DFT results

Calculations on In2SeS [P-6m2] (+1.5% biaxial strain in the (0001) plane, other dimensions held) with PBE0@PBE yield a theoretical min. direct gap of 1.609 eV.
Calculations on PbZrO3 [Amm2] with PET-OMAD-S+D3(BJ) (machine-learned potential) yield a cell volume per atom of 14.1 A^3/atom. When PbZrO3 (Amm2) is measured, the volume is 14.36 Å³/atom (diffraction).
Calculations on HgNi₂Si [#123] (at a pressure of 16 GPa) with PBE yield a theoretical band gap Eg of 0.00 eV.
With HSE06, we obtain for ferroelectric orthorhombic zirconium oxide a theoretical band gap Eg of 5.55 eV. Experimentally, ZrO2 (phase not stated) has a band gap of 5.6 eV.
With SevenNet-l3i5+D3(BJ) (machine-learned potential), we obtain for rock-salt CaS [Fm-3m] a cell volume per atom of 22.4 A^3/atom. In the lab, it shows a volume of 23.03 Å³/atom (diffraction).
With GFN1-xTB (tight binding), we obtain for MoS₂Se₂W [#187] (+1% axial strain in the [1-100] direction) (remark: doubtful: it relaxed to a cell whose proportions differ from the given one's by over 8%) a theoretical band gap Eg of 0.48 eV. When MoS2Se2W (alloy, P63/mmc) is measured, the optical gap is 1.74 eV (nanostructure, UV-Vis absorbance).
Calculations on HfNiSi [#216] (-3% biaxial strain parallel to (001)) with PBE yield a cell volume per atom of 15.7 A^3/atom.
Calculations on Fe₂MnNi₉ [#65] (-1.5% biaxial strain parallel to (100)) with PET-OMat-S (machine-learned potential) yield an E_strained − E_unstrained of 5.723 meV per atom and an average in-plane stress (tensile positive) of -5.585 GPa.
Calculations on KLaO₆Ti₂ [#123] with PBEsol yield a theoretical band gap Eg of 1.75 eV.
With PBEsol0, we obtain for spinel nickel germanate (-0.75% biaxial strain parallel to (001)) a largest on-site spin moment of 1.697 μB. In the lab, unstrained Ni2GeO4 (spinel, Fd-3m) shows an ordered moment of 2.2 μB (for Ni, neutron diffraction).
Calculations on boron nitride (BN) [#187] with LDA yield a bulk modulus B0 of 140 GPa. When BN (cubic, F-43m) is measured, the bulk modulus is 369 GPa.
Calculations on ZrAgZnC2 [I-4m2] (at 3 GPa) with PBE yield a change in cell volume of -3.011 %.
With PBEsol, we obtain for Sr2OCl2 [Cmmm] (at 1.5 GPa) a theoretical band gap Eg of 3.32 eV.
Calculations on CoCuSn₂ [#164] with MACE-MPA-0 (machine-learned potential) yield a cell volume per atom of 18.0 A^3/atom.
Calculations on MgO₂Zn [#8] (biaxially strained by +1% in the (010) plane, cell otherwise fixed) with PBEsol yield a mean nearest-neighbour (NN) spacing of 1.982 Å, a smallest first-neighbour distance of zinc of 1.979 Å and a d_max from Zn to its first coordination shell of 2.011 Å.
Calculations on LiI [Fm-3m] with r²SCAN yield a bulk modulus B0 of 21 GPa. In the lab, it shows a bulk modulus of 19.16 GPa (rock salt, single crystal, 295 K, adiabatic, ultrasonic pulse).